{"compound": "ErBiW2O9", "space_group": "Pnma", "system": "structure from r2SCAN relaxation", "method": "HSE", "remark": "4f levels left out", "computed band gap [eV]": 4.2}
{"compound": "rocksalt BaO", "space_group": "Fm-3m", "experiment": "bulk modulus = 70.7 GPa (298 K, adiabatic)", "method": "r2SCAN, Reuss's bound at 300 K", "bulk modulus [GPa]": 72}
{"compound": "UO", "space_group": "Fm-3m", "method": "GGA-PBEsol", "spin moment of U [μB]": 1.42}
{"compound": "B6P", "space_group": "R-3m", "method": "vdW-DF2", "computed least direct gap [eV]": 2.77}
{"compound": "Cs2PdSe8", "space_group": "I4_1/acd", "method": "revPBE+D3", "lattice constant a [Å]": 14.883, "lattice constant c [Å]": 12.807}
{"compound": "Fe2Ge3", "space_group": "P-4c2", "experiment": "a = 5.585, c = 8.94 Å", "method": "PBE0", "lattice constant a [Å]": 5.693, "lattice constant c [Å]": 9.103}
{"compound": "bismuthinite (Bi2S3)", "space_group": "Pnma", "method": "r2SCAN+rVV10", "remark": "of the electrons alone, at long wavelengths", "refractive index": 3.45, "birefringence": 0.512}
{"compound": "YNiC2", "space_group": "Amm2", "method": "LAK", "volume [Å³ per atom]": 12}
{"compound": "Na7Co2O6", "space_group": "C2/c", "method": "GGA-PBEsol", "energy of formation [eV per atom]": -1.2}
{"compound": "rhombohedral Bi2Te3", "space_group": "R-3m", "experiment": "C33 = 47.68 GPa (single crystal, 300 K), C44 = 27.38 GPa (single crystal, 300 K), C66 = 23.35 GPa (single crystal, 300 K, sound velocity)", "method": "vdW-DF-cx", "elastic constant C33 [GPa]": 36.7, "elastic constant C44 [GPa]": 27.3, "elastic constant C66 [GPa]": 26.0}
{"compound": "cubic Laves phase YIr2", "experiment": "volume = 17.75 Å³/atom (diffraction)", "method": "vdW-DF3-opt2", "volume [Å³ per atom]": 18}
{"compound": "Tb4GaSbS9", "space_group": "Aea2", "experiment": "a = 13.53, b = 13.85, c = 14.05 Å (293 K, diffraction, on the paper's own axes)", "method": "HSE06+D3", "lattice constant a [Å]": 13.336, "lattice constant b [Å]": 13.623, "lattice constant c [Å]": 13.828}
{"compound": "CaTa4O11", "space_group": "P6322", "method": "BLYP", "electronic permittivity": 5.13}
{"compound": "B2 ScPt", "experiment": "formation enthalpy = -209.6 kJ/mol", "method": "r²SCAN", "energy of formation [eV per atom]": -1.3}
{"compound": "ZnAl2O4 spinel", "space_group": "Fd-3m", "experiment": "shear modulus = 95.1 GPa (gahnite, Voigt-Reuss-Hill average, Brillouin scattering), Young's modulus = 230 GPa (ceramic), C11 = 295 GPa (spinel, single crystal, 298 K, Brillouin scattering), C12 = 163 GPa (spinel, single crystal, 298 K, Brillouin scattering)", "method": "revPBE+D3", "isotropic shear modulus [GPa]": 100, "isotropic Young's modulus [GPa]": 257, "isotropic Poisson's ratio": 0.280, "elastic constant C11 [GPa]": 279, "elastic constant C12 [GPa]": 154, "elastic constant C13 [GPa]": 154}
{"compound": "K2Sn2S5", "space_group": "C2/c", "method": "revPBE+D3", "energy of formation [eV per atom]": -0.9}
{"compound": "vacancy-ordered double perovskite Cs2TeBr6", "method": "BLYP", "computed least direct gap [eV]": 2.35}
{"compound": "AlN", "space_group": "F-43m", "experiment": "AlN (P63mc): formation enthalpy = -318 kJ/mol (298 K, Kubaschewski thermochemical tables)", "method": "PBE0", "energy of formation [eV per atom]": -1.5}
{"compound": "Fe3Al2Si4", "space_group": "Cmcm", "experiment": "volume = 12.81 Å³/atom (293 K, diffraction)", "method": "r2SCANh", "volume [Å³ per atom]": 12}
{"compound": "LaNiO2", "space_group": "P4/mmm", "method": "revPBE+D3", "remark": "in its own antiferromagnetic order", "net moment [μB per atom]": 0.0}
{"compound": "AgTe", "space_group": "Pnma", "experiment": "band gap = 0.73 eV (orthorhombic)", "method": "vdW-DF-cx", "computed band gap [eV]": 0.2}
{"compound": "cuprostibite (Cu2Sb)", "experiment": "volume = 16.28 Å³/atom (diffraction)", "method": "SCAN", "volume [Å³ per atom]": 16}
{"compound": "face-centered cubic Pt", "method": "r²SCAN", "net moment [μB per atom]": 0.0}
{"compound": "C16 Zr2Ni", "space_group": "I4/mcm", "method": "revPBE+D3", "spin moment of Ni [μB]": 0.00}